DFT results

| Formula | Symmetry | System | experiment | Method | Average volume per atom [Å³/atom] |
|---|---|---|---|---|---|
| MoWO4 | P-421m | - | - | DFT (r2SCAN) | 11 |
| SiC2 | P-3m1 | - | - | DFT (PBE) | 9 |
| In3GaTe4 | I422 | +0.75% biaxial strain in the (001) plane | - | vdW-DF | 37 |
| zinc-blende AlP | - | -1.6% biaxial strain in the (111) plane | - | GFN1-xTB (tight binding) | 21 |
| Ni2GaGe4 | P4/mbm | - | - | DFT (PBE) | 16 |
| CoNiPAs | Pmm2 | - | - | MACE-MPA-0 (machine-learned potential) | 13 |
| ZnBaOS | Cmcm | -2% uniaxial strain along [100] | unstrained ZnBaOS (Cmcm): volume 19.47 Å³/atom (240 K, diffraction) | PBEsol+U | 19 |
| ZrMoCSi | R3m | - | - | DFT (r2SCAN) | 15 |
| Ta7Ti | P2/m | - | - | SevenNet-0 (machine-learned potential) | 18 |
| ZnHgCaO3 | Cm | at 8 GPa | - | PET-OMat-S (machine-learned potential) | 13 |
| Ni2GeSi | Pmn21 | - | - | PET-MAD-S 1.6 (machine-learned potential) | 13 |
| SrPbTi2O6 | Fm-3m | - | - | DFT (PBEsol) | 12 |
| monoclinic wolframite NbScO4 | - | +1% biaxial strain in the (001) plane | - | PET-OMAD-S (machine-learned potential) | 12 |
| W | - | -0.5% biaxial strain in the (110) plane | unstrained W (Im-3m): volume 15.85 Å³/atom (298 K, diffraction) | GFN1-xTB (tight binding) | 17 |
| Fe2BaP2 | I4/mmm | - | volume 18.35 Å³/atom (diffraction) | SevenNet-0 (machine-learned potential) | 18 |
| Co3NiSi8 | Pm-3m | +0.8% uniaxial strain along [001] | - | PET-MAD-S 1.6 (machine-learned potential) | 13 |